Calculated properties

crystal & symmetry & case & method & remark & result & measured \\
\hline
Ba3Zr2S7 & Cmcm & - & HSE06 hybrid DFT & - & calculated E_gap 1.48 eV & Ba3Zr2S7 (P42/mnm): band gap = 1.28 eV (single crystal, 295 K, photoluminescence peak) \\
Cu7S & P4/nmm & - & a learned potential, on slabs that it relaxed and DFT didn't & - & area-weighted surface energy of the Wulff shape (MLIP-relaxed slabs, no DFT relaxation) 0.56 J/m²; area fraction of the dominant facet family in the Wulff shape (MLIP-relaxed slabs, no DFT relaxation) 67 %; flatness of the Wulff construction from slabs optimized with a machine-learned interatomic potential and not with DFT 4.32; equilibrium crystal shape (ECS) elongation from MLFF-relaxed slabs without DFT relaxation 1; Wulff shape sphericity (MLIP-relaxed slabs, no DFT relaxation) 0.66 & - \\
Mn2Fe3AlB4 & Pmmm & - & r2SCAN meta-GGA & - & bulk modulus B_0 224 GPa & - \\
Ca2AuC6 & P-3m1 & - & r2SCAN meta-GGA & - & volume 14.2 Å^3/atom & - \\
CuV2O5 & Pmmn & - & r2SCAN meta-GGA & - & E_f -2.17 eV/atom & - \\
W3TeSe5 & P-62m & - & r²SCAN+rVV10 & - & bulk modulus B_0 48 GPa & - \\
Ta2Co2AlGe & P-4m2 & - & r2SCAN meta-GGA & - & density ρ 10.41 g/cm3; energy relative to the most stable decomposition products 185 meV atom⁻¹; cohesive energy per atom 5.77 eV/atom; electronic DOS g(E_F) 0.92 per eV per atom & - \\
CaPdAl6 (112) surface & P4/mmm & - & r2SCAN meta-GGA & - & vacuum work function 4.27 eV & - \\
Y3InSe6 & Cmc2_1 & - & r²SCAN+rVV10 & - & net magnetization 0.00 μB/atom & - \\
Ge2WO2F6 (11-1) surface & Pc & - & r²SCAN+rVV10 & perhaps lowered by a distortion & surface energy 0.32 J/m² & - \\
Ti2NS2 & R-3m & - & r2SCAN meta-GGA & - & net magnetization 0.00 μB/atom & - \\
VF5 & P1 & - & HSE06 hybrid DFT & - & calculated min. direct gap 4.91 eV & - \\
BaAu2GeS4 & I222 & - & DD-r²SCANH with spin-orbit coupling & - & offset of the lowest direct gap above the band gap computed with DD-r²SCANH 0.20 eV & - \\
Na9O3(PO4) & P-4m2 & (110) surface plane & DFT (PBEsol) & perhaps lowered by a distortion & surface energy 0.05 J/m² & - \\
FeNi12OsZn2 & P4/mmm & - & r2SCAN meta-GGA & - & maximum local magnetic moment 3.19 Bohr magnetons; J_s 0.72 T; magnitude of the spin polarization at the Fermi level 34 %; lowest energy among non-FM spin configurations, referenced to FM 12.7 meV per magnetic atom & - \\
CsSc9Ir8Pt4Al5Te2 & Pmmm & - & r2SCAN meta-GGA & - & E_f -1.16 eV/atom & - \\